* ZrRuPdGa (space group I-4m2), (100) surface, 4.2 Å film: DFT-r2SCAN surface energy per unit area 1.72 J m-2
* LaTaSi$_{3}$(11-20) (space group P6$_{3}$/mmc), 6.2 Å thick film: DFT-r2SCAN D(E) averaged from about 0.2 eV below to about 0.2 eV above E$_{F}$ 0.662 states/eV per atom
* PtNiCu$_{2}$Al$_{6}$ (space group Cm), Ir substituting for Pt, 1-in-4 replacement: DFT-HSE06 D(E) averaged from about 0.4 eV below to about 0.4 eV above E$_{F}$ 0.182 states/eV per atom
* Fe$_{3}$Co$_{6}$NiPd$_{5}$ (space group Cm): MACE-MPA-0 (machine-learned potential) (remark: doubtful) mixing energy relative to FeCo$_{2}$Ni$_{2}$ and FeCo$_{2}$Pd$_{2}$ in the R3m structure 10.03 meV atom⁻¹
* LiTaCoAl (space group F-43m), neutral Ta vacancy, 32-atom supercell, referenced to the pure elements: DFT-r2SCAN defect formation enthalpy ΔH$_{f}$ 2.65 eV
* GdVO3 (space group Pnma): DFT-PBEsol (remark: not the ground state) D(E) averaged from about 0.4 eV below to about 0.4 eV above E$_{F}$ 0.891 states/eV per atom, spin polarisation near the Fermi level 6.93 %, G$_{H}$ 75.87 GPa, Young's modulus (Voigt–Reuss–Hill average) 201.7 GPa, highest spin moment of any atom 6.864 μB, VRH Poisson's ratio 0.329
* BaMnRuP$_{2}$ (space group I-4m2): SevenNet-l3i5 (machine-learned potential) elastic stiffness coefficient c$_{44}$ 32.59 GPa, VRH Poisson's ratio 0.293, v$_{L}$ (polycrystal) 4.584 km s⁻¹, v$_{t}$ (polycrystal) 2.479 km s⁻¹, Debye temperature Θ$_{D}$ from the average sound velocity 305.9 K
* zinc metastannate (ZnSnO$_{3}$) (space group Pnc2): HISS computed lowest direct bandgap 3.943 eV [lab value: ZnSnO3 (R-3): band gap = 3.7 eV (powder, optical absorption)]
* LiCaAs(001) (space group Pnma), 3.9 Å thick film: DFT-PBEsol conduction band minimum below the vacuum level 1.77 eV
* Sc$_{4}$CSn$_{2}$(001) (space group I4/mmm), 14.8 Å thick film: DFT-HSE06 VBM depth below vacuum 3.76 eV
* Pb4SnSTe4 (space group Cm), (010) surface, 9.1 Å film: vdW-DF3-opt2 VBM depth below vacuum 4.89 eV
* HfNi$_{4}$Al$_{3}$ (space group P4/mmm), Cd substituting for Al (site 3 of 3), 1-in-12 replacement: r²SCAN+SOC D(E) averaged from about 0.4 eV below to about 0.4 eV above E$_{F}$ 0.518 states/eV per atom
* Rb$_{2}$CaSn$_{2}$Se$_{4}$(010) (space group C2/m), 4.2 Å thick film: DFT-PBEsol VBM depth below vacuum 4.62 eV
* Hf2NbVN4 (space group Cm), (010) surface, 4.7 Å film: DFT-r2SCAN work function φ 3.55 eV
* FeZn$_{2}$(110) (space group Cmcm), 10.2 Å thick film: DFT-HSE06 net spin moment 0.95 μB per atom
* Zr$_{2}$TiNbN$_{4}$ (space group P4mm), Cl substituting for N (next to 4 Nb, 1 Ti and 1 Zr), 1-in-16 replacement: MS-PBEl (remark: doubtful: it includes the strain energy of another functional's geometry) ΔE$_{sub}$ 4.29 eV
* Zr5RhZn4 (space group P4/mmm), (110) surface, 7.0 Å film: DFT-r2SCAN D(E) averaged from about 0.2 eV below to about 0.2 eV above E$_{F}$ 1.051 states/eV per atom
* Cd2OS (space group Cm), (010) surface, 7.7 Å film: DFT-HSE06 mean nearest-neighbor separation 2.212 Å, vertical distance between the film's topmost and bottommost nuclei 6.738 Å, min. internuclear distance 2.059 Å
* MgPb$_{4}$S$_{4}$Se (space group Imm2): mBEEF hole effective mass (harmonic mean over directions) 0.233 m_0
* BeCdSe$_{2}$(100) (space group Pmn2$_{1}$), 11.7 Å thick film: DFT-r2SCAN surface energy per unit area 0.32 J m-2
* Hf$_{3}$Zr$_{9}$Mo$_{3}$C$_{13}$F$_{2}$ (space group P1), dopants far apart: r²SCAN+SOC D(E) averaged from about 0.4 eV below to about 0.4 eV above E$_{F}$ 0.250 states/eV per atom
* Ta4SnC2As (space group P-6m2), neutral C vacancy, 32-atom cell, from the pure elements: DFT-r2SCAN defect formation enthalpy ΔH$_{f}$ 1.77 eV
* Y$_{3}$NiZn$_{2}$Al$_{3}$ (space group P-62m): vdW-DF3-opt2 D(E) averaged from about 0.2 eV below to about 0.2 eV above E$_{F}$ 0.689 states/eV per atom
* Ag$_{3}$In$_{5}$Sn (space group Cm), neutral In vacancy (site 2 of 5), 27-atom supercell, referenced to the pure elements: DFT-r2SCAN defect formation enthalpy ΔH$_{f}$ 0.41 eV